Simulation summary

BeSiN2 (space group No. 31) by DFT (r2SCAN) → mass density 3.179 g/cm^3, nearest-neighbor distance averaged over all atoms 1.706 Å [lab value: BeSiN2 (wurtzite, P63mc): density = 3.24 g/cm³ (X-ray density)]
ZrTiFe2Ir2Si2 (space group No. 115) by DFT (r2SCAN) → mass density 10.59 g/cm^3, nearest-neighbor distance averaged over all atoms 2.567 Å, unit-cell edge length a 4.053 Å, c lattice constant 6.597 Å, average nearest-neighbor distance at the 8-coordinate Si site 2.615 Å
Ag3LaZr2 (space group No. 123) by DFT (r2SCAN) → mass density 7.971 g/cm^3, nearest-neighbor distance averaged over all atoms 3.012 Å, unit-cell edge length a 3.599 Å, c lattice constant 10.37 Å, average nearest-neighbor distance at the 12-coordinate Ag site 3.194 Å
Cd3SnS3Te (space group No. 38) by DFT (r2SCAN) → mass density 5.942 g/cm^3, nearest-neighbor distance averaged over all atoms 2.736 Å, unit-cell edge length a 4.129 Å, lattice parameter b 11.16 Å, c lattice constant 8.241 Å, average nearest-neighbor distance at the 6-coordinate Cd site 2.866 Å
Pd2PtNi3 (space group No. 166) by DFT (PBEsol) → mass density 12.69 g/cm^3, nearest-neighbor distance averaged over all atoms 2.559 Å, unit-cell edge length a 5.259 Å, c lattice constant 19.15 Å, average nearest-neighbor distance at the 12-coordinate Pd site 2.644 Å
Nb3CAs (space group No. 63) by DFT (r2SCAN) → mass density 8.178 g/cm^3, nearest-neighbor distance averaged over all atoms 2.272 Å, unit-cell edge length a 3.367 Å, lattice parameter b 10.76 Å, c lattice constant 8.195 Å, average nearest-neighbor distance at the 2-coordinate Nb site 2.201 Å
Fe6Co2MnNi (space group No. 99) by DFT (PBEsol) → mass density 8.597 g/cm^3, nearest-neighbor distance averaged over all atoms 2.414 Å, unit-cell edge length a 2.796 Å, c lattice constant 14.00 Å, average nearest-neighbor distance at the 12-coordinate Mn site 2.533 Å
Mn2Pd3Ag4Au2 (space group No. 12), antiferromagnetic order between adjacent (001) planes by DFT (r2SCAN) → mass density 11.66 g/cm^3, nearest-neighbor distance averaged over all atoms 2.794 Å
NaBe4Sb3 (space group No. 166) by DFT (r2SCAN) → mass density 4.330 g/cm^3, nearest-neighbor distance averaged over all atoms 2.534 Å, unit-cell edge length a 4.097 Å, c lattice constant 33.59 Å, mean distance between the Sb site and its first-shell neighbors 2.535 Å
PtCo4Al5 (space group No. 83) by DFT (PBEsol) → mass density 7.918 g/cm^3, nearest-neighbor distance averaged over all atoms 2.451 Å, unit-cell edge length a 6.412 Å, c lattice constant 2.886 Å, average nearest-neighbor distance at the 8-coordinate Co site 2.467 Å
CoAg4Al3 (space group No. 160), antiferromagnetic order between adjacent (0001) planes by DFT (PBEsol) → mass density 7.790 g/cm^3, nearest-neighbor distance averaged over all atoms 2.651 Å
NaBaTiBiO6 (space group No. 216), -1% equibiaxial strain in (001) by hybrid DFT (HSE06) → mass density 6.595 g/cm^3, nearest-neighbor distance averaged over all atoms 2.132 Å, shortest center-to-vertex distance in the Ba coordination polyhedron 2.823 Å, maximum distance from Ba to its first-shell neighbors 2.846 Å, strain perpendicular to the (001) plane 0.595 %
SiCP2 (space group P2/m) by DFT (r2SCAN) → mass density 3.062 g/cm^3, nearest-neighbor distance averaged over all atoms 1.907 Å
BaCaZnSe3 (space group No. 8) by DFT (r2SCAN) → mass density 4.633 g/cm^3, nearest-neighbor distance averaged over all atoms 2.689 Å, unit-cell edge length a 8.440 Å, lattice parameter b 23.83 Å, c lattice constant 7.158 Å, conventional unit-cell parameter β 107.2 degrees
CoWS2Se2 (space group No. 164) by r2SCAN+rVV10 → mass density 7.339 g/cm^3, nearest-neighbor distance averaged over all atoms 2.392 Å, unit-cell edge length a 3.324 Å, c lattice constant 10.99 Å, average nearest-neighbor distance at the 6-coordinate Co site 2.239 Å
HfSeI2 (space group R3m) by hybrid DFT (HSE06) → mass density 5.656 g/cm^3, nearest-neighbor distance averaged over all atoms 2.737 Å, unit-cell edge length a 5.136 Å, c lattice constant 19.71 Å, average nearest-neighbor distance at the 6-coordinate I site 3.321 Å
TlSbF6 (space group No. 148) by hybrid DFT (HSE06) → mass density 5.142 g/cm^3, nearest-neighbor distance averaged over all atoms 2.040 Å, unit-cell edge length a 7.821 Å, c lattice constant 8.049 Å, shortest Tl–X distance (X any atom) 3.031 Å [lab value: a = 7.67 Å (powder X-ray diffraction)]
Fe5Te4 (space group No. 87) by DFT (PBEsol) → mass density 8.044 g/cm^3, nearest-neighbor distance averaged over all atoms 2.540 Å, unit-cell edge length a 9.213 Å, c lattice constant 3.841 Å, mean distance between the Fe site and its first-shell neighbors 2.578 Å
Ti4Al2CN (space group No. 162) by DFT (r2SCAN) → mass density 4.184 g/cm^3, nearest-neighbor distance averaged over all atoms 2.274 Å, unit-cell edge length a 5.238 Å, c lattice constant 13.60 Å, average nearest-neighbor distance at the 3-coordinate Ti site 2.092 Å [lab value: Ti2AlC0.5N0.5 (alloy, 211 MAX phase, P63/mmc): density = 4.2 g/cm³]
Ca2LaNaSe4 (space group No. 65) by hybrid DFT (HSE06) → mass density 4.239 g/cm^3, nearest-neighbor distance averaged over all atoms 2.999 Å, unit-cell edge length a 8.471 Å, lattice parameter b 12.04 Å, c lattice constant 4.284 Å, average nearest-neighbor distance at the 6-coordinate Na site 3.035 Å
CoRu2 (space group No. 63) by DFT (PBEsol) → mass density 11.75 g/cm^3, nearest-neighbor distance averaged over all atoms 2.567 Å, unit-cell edge length a 3.665 Å, lattice parameter b 10.99 Å, c lattice constant 3.663 Å, average nearest-neighbor distance at the 12-coordinate Ru site 2.593 Å
Sb2O3 (space group No. 114) by DFT (r2SCAN) → mass density 5.599 g/cm^3, nearest-neighbor distance averaged over all atoms 1.994 Å, unit-cell edge length a 7.974 Å, c lattice constant 5.438 Å, average nearest-neighbor distance at the 5-coordinate Sb site 2.305 Å [lab value: Sb2O3 (phase not stated): density = 5.67 g/cm³ (powder, white pigment, printed as relative density)]
AgCd2AlSe4 (space group P1), P1 order with 58% unlike pairs by hybrid DFT (HSE06) → mass density 5.205 g/cm^3, nearest-neighbor distance averaged over all atoms 2.484 Å, unit-cell edge length a 8.121 Å, lattice parameter b 8.142 Å, c lattice constant 8.446 Å
BaLi4Se3 (space group No. 63) by DFT (r2SCAN) → mass density 3.834 g/cm^3, nearest-neighbor distance averaged over all atoms 2.622 Å, unit-cell edge length a 4.323 Å, lattice parameter b 13.55 Å, c lattice constant 11.88 Å, mean distance between the Li site and its first-shell neighbors 2.960 Å
Rb2UBr6 (space group No. 225), +4.5% equibiaxial strain in (001) by DFT (PBEsol) → mass density 4.455 g/cm^3, nearest-neighbor distance averaged over all atoms 2.987 Å, shortest center-to-vertex distance in the Rb coordination polyhedron 3.831 Å, maximum distance from Rb to its first-shell neighbors 4.011 Å, strain perpendicular to the (001) plane -5.005 %
TaIrGe (space group P4/nmm) by DFT (r2SCAN) → mass density 12.99 g/cm^3, nearest-neighbor distance averaged over all atoms 2.626 Å
LaSiO (space group No. 12) by DFT (PBEsol) → mass density 5.152 g/cm^3, nearest-neighbor distance averaged over all atoms 2.394 Å, unit-cell edge length a 6.821 Å, lattice parameter b 3.940 Å, c lattice constant 9.068 Å, conventional unit-cell parameter β 104.5 degrees
CaCuBi (space group No. 216) by DFT (PBEsol) → mass density 7.298 g/cm^3, nearest-neighbor distance averaged over all atoms 2.848 Å, unit-cell edge length a 6.577 Å, shortest Bi–X distance (X any atom) 2.848 Å
PdTa2Ge2 (space group No. 12) by DFT (r2SCAN) → mass density 12.42 g/cm^3, nearest-neighbor distance averaged over all atoms 2.525 Å, unit-cell edge length a 10.92 Å, lattice parameter b 3.605 Å, c lattice constant 9.732 Å, conventional unit-cell parameter β 121.1 degrees
MgCdCl2 (space group No. 194) by rVV10 → mass density 3.093 g/cm^3, nearest-neighbor distance averaged over all atoms 2.771 Å, unit-cell edge length a 3.599 Å, c lattice constant 19.87 Å, shortest Cd–X distance (X any atom) 3.567 Å
RbRaF6 (space group No. 147) by DFT (r2SCAN) → mass density 5.058 g/cm^3, nearest-neighbor distance averaged over all atoms 2.264 Å, unit-cell edge length a 7.317 Å, c lattice constant 9.037 Å
Ga2Al4P3Sb3 (space group No. 25) by hybrid DFT (HSE06) → mass density 3.989 g/cm^3, nearest-neighbor distance averaged over all atoms 2.469 Å, unit-cell edge length a 4.100 Å, lattice parameter b 4.100 Å, c lattice constant 17.47 Å